Calculated properties

DFT-HSE06 gives an ultrathin sheet of ScSbSe2Te in R3m, #160 (3 ML) (remark: doubtful) a work function φ of 6.31 eV.
DFT-PBEsol gives a Zr2Ga(100) slab in I4/mcm, #140 (6.6 Å thick film) a work function φ of 3.33 eV.
LDA+SOC predicts that a (0001) surface slab of antimony (Sb) (thickness ≈ 7 Å) (remark: doubtful) has a work function φ of 4.51 eV.
DFT (LDA) gives a bcc molybdenum(110) slab (13.4 Å thick film) a work function φ of 5.12 eV. As measured, it has a work function of 4.95 eV ((110) face).
DFT-PBEsol predicts that the (101) surface of CsFe2As2 in I4/mmm (7.2 Å film) has a work function φ of 3.57 eV. In the lab, CsFe2As2 (122-type iron arsenide, I4/mmm) shows a work function of 1.3 eV ((001) face, photoemission spectroscopy).
DFT-PBE predicts that a BaSn(001) slab in Cmcm, #63 (9.5 Å thick film) has a work function φ of 2.98 eV.
DFT-PBE gives the (10-10) surface of PdNiSi in P-62m (10.6 Å film) a work function φ of 4.71 eV.
PBE+D3(BJ) predicts that a CsCl-type AuMg(110) slab (13.8 Å thick film) has a work function φ of 4.16 eV.
DFT (LDA) predicts that an ordered IrPdGe0.5Si0.5(11-20) slab in P3m1, #156 (6.2 Å thick film) has a work function φ of 5.02 eV.
DFT-PBE predicts that a RuRhAl2(110) slab in P4/mmm, #123 (8.5 Å thick film) has a work function φ of 4.71 eV.
DFT-r2SCAN gives a Nb2Cr2CN(110) slab in P4mm, #99 (8.6 Å thick film) a work function φ of 4.14 eV.
DFT-PBE predicts that a CoNiGeSi(100) slab in P21, #4 (4.6 Å thick film) has a work function φ of 4.60 eV.